Computed values

- LuIr (Pm-3m), on the lattice of ScIr: PBEsol ⟨d$_{NN}$⟩ 2.764 Å, mean Lu-site bond distance (CN = 8) 2.764 Å
- wurtzite AlN: revTPSS (remark: without LO-TO splitting) top zone-centre optical mode 716 cm⁻¹ [observed: AlN (F-43m): highest zone-centre phonon = 646 cm⁻¹ (film, infrared spectroscopic ellipsometry)]
- tetragonal KHF$_2$, P = 16 GPa: HSE06@PBE calculated E$_g$^dir 10.74 eV
- rhombohedral Rh1 Ru1 (R$\bar{3}$m, rhombohedral): PBEsol lowest zone-center optical phonon frequency (negative if imaginary) 127.3 cm⁻¹